Simulation summary

Calculations on Y₂Zr₃Si₄ in #14 with DFT-r2SCAN yield a magnetic moment per atom of 0.00 μB/atom.
With DFT-HSE06, we obtain for Tl₂TiO₂F₂ in #139 a theoretical smallest valence-to-conduction band separation at the same k-point of 3.40 eV and a theoretical density of 7.14 g/cm3.
Calculations on AgF₂ in #5 with DFT-r2SCAN yield a theoretical band gap of 0.88 eV. In the lab, AgF2 (alpha-AgF2, Pbca) shows a band gap of 2.2 eV (ceramic, spectroscopic ellipsometry).
With HSE06+D3, we obtain for PbLu₂Se₄ in #141 a theoretical band gap of 1.64 eV.
Calculations on HfTiCo₄Si₂ in #123 with DFT-r2SCAN yield a theoretical density of 8.73 g/cm3, a signed distance to the hull of all other phases (positive above) of 43 meV/atom, a cohesive energy E_c of 5.53 eV per atom and a N(E_F) of 0.18 per eV per atom.
Calculations on BaSc₂F₈ in #5 with PBE0 yield a theoretical smallest valence-to-conduction band separation at the same k-point of 9.73 eV, a theoretical density of 3.77 g/cm3 and a signed distance to the hull of all other phases (positive above) of 26 meV/atom.
With DFT-r2SCAN, we obtain for CdPt₃O₆ in #65 a theoretical smallest valence-to-conduction band separation at the same k-point of 0.43 eV.
Calculations on ZrNbC2 in R-3m with DFT-PBE yield a formation energy from the elements of -0.72 eV per atom.
Calculations on Rb₄CdV₅O₁₅Cl in #75 with DFT-r2SCAN yield a r2SCAN-calculated ε_inf of 3.30.
With DFT-r2SCAN, we obtain for Cs₃SbS₂F₄ in #1 a theoretical smallest valence-to-conduction band separation at the same k-point of 1.42 eV.
Calculations on BiSnO₂Br in #107 with r2SCAN+rVV10 yield a theoretical density of 7.36 g/cm3, a signed distance to the hull of all other phases (positive above) of 49 meV/atom and a cohesive energy E_c of 3.98 eV per atom.
Calculations on Mn₃O₂F₂ in #5 with r2SCAN+U yield a theoretical smallest valence-to-conduction band separation at the same k-point of 1.49 eV.
Calculations on Li2BaTiO4 in I-42m with DFT-HSE06 yield a formation energy from the elements of -2.74 eV per atom.
Calculations on KGdGeSe₄ in #4 with DFT-PBE yield a magnetic moment per atom of 0.00 μB/atom.
With DFT-r2SCAN, we obtain for ZrZn₃ in #194 a formation energy from the elements of -0.32 eV per atom.
With r2SCAN+rVV10, we obtain for Nd2MgMo2O10 in P21/c a theoretical density of 5.92 g/cm3.